| Formula | Symmetry | measured | Method | Remark | Atomic volume [Å³ per atom] |
|---|---|---|---|---|---|
| Ni$_{9}$PbGe$_{2}$ | P$\bar{3}$m1 | - | r2SCAN meta-GGA | - | 11.8 |
| Pb4SSe3 | P4/mmm | - | DFT (PBEsol) | - | 27.8 |
| CaBi$_{2}$S$_{4}$ | R$\bar{3}$m | - | vdW-DF2 | - | 27.8 |
| Hf$_{3}$Se$_{2}$ | I4/mmm | - | r2SCAN+D3(BJ) | - | 21.0 |
| NbW$_{4}$ | I4/m | - | SevenNet-l3i5 (machine-learned potential) | - | 16.4 |
| Ni$_{3}$Cu$_{2}$Al | P$\bar{3}$m1 | - | DFT (PBEsol) | - | 11.1 |
| ordered RhPSe$_{0.5}$S$_{0.5}$ | P2$_{1}$ | - | DFT (PBEsol) | - | 15.5 |
| melilite-type Be$_{2}$Nd$_{2}$SiO$_{7}$ | - | volume 11.31 Å³/atom (diffraction) | r2SCAN meta-GGA | - | 11.3 |
| Y$_{4}$ScCu$_{5}$ | P4/mmm | - | MACE-MPA-0 (machine-learned potential) | - | 20.5 |
| Sc$_{2}$CuAgO$_{4}$ | P2/m | - | DFT (PBEsol) | - | 13.0 |
| Ba$_{2}$InPbP | P2$_{1}$/m | - | PET-MAD-S 1.6 (machine-learned potential) | - | 37.8 |
| SrBiSe$_{2}$F | P4/nmm | - | HSE06+D3 | - | 24.9 |
| Ag2SbS3 | Imm2 | - | r2SCAN meta-GGA | - | 24.1 |
| ordered SnS$_{1.5}$Se$_{0.25}$Te$_{0.25}$ | R3m | - | r2SCAN meta-GGA | - | 25.4 |
| Ba4SrCaO6 | C2/m | - | r2SCAN meta-GGA | - | 19.3 |
| Pb3ZnSSe3 | Amm2 | - | DFT-LDA | - | 26.1 |
| Sc$_{3}$P$_{2}$ | Pnma | - | r2SCAN+D3(BJ)-ATM | - | 18.7 |
| SrNiF$_{4}$ | Cmc2$_{1}$ | - | DFT (PBEsol) | not the ground state | 13.2 |
| Ag3PdZn2Si4 | C2 | - | DFT (PBEsol) | - | 17.0 |
| NbV$_{5}$C$_{4}$ | P4/m | - | r2SCAN meta-GGA | - | 9.8 |
| LiY | Cmmm | - | HSE06 hybrid DFT | - | 26.1 |
| ordered Na$_{0.25}$Li$_{0.75}$CaTlSn | P$\bar{4}$3m | - | r2SCAN meta-GGA | - | 26.0 |
| Pd$_{3}$RhNi | Cm | - | DFT (PBEsol) | - | 13.6 |
| Nb2AlC MAX phase | P63/mmc | - | MACE-MPA-0 (machine-learned potential) | - | 14.8 |
| CoSn4 | I41/acd | - | SevenNet-l3i5 (machine-learned potential) | - | 22.7 |
| ordered LiAl$_{0.75}$Ga$_{0.25}$Se$_{2}$ | I$\bar{4}$m2 | - | PET-MAD-S 1.6 (machine-learned potential) | - | 23.0 |
| Au$_{2}$Al | Fm$\bar{3}$m | - | DFT (PBEsol) | - | 18.1 |
| SrMg$_{2}$SnSi | I4mm | - | r2SCAN+D3(BJ)-ATM+SOC | - | 24.9 |
| NaCd$_{4}$P$_{3}$ | R$\bar{3}$m | - | HSE06 hybrid DFT | - | 23.0 |
| PtCo$_{3}$ | Fmmm | - | r2SCAN meta-GGA | - | 12.1 |
| vanadium dioxide | I4$_{1}$/amd | VO2 (P21/c): volume 9.79 Å³/atom (diffraction) | CHGNet 0.3.0 (machine-learned potential) | - | 11.4 |
| Ta$_{5}$TiFe$_{2}$ | P$\bar{4}$m2 | - | EAM (force field) | - | 16.5 |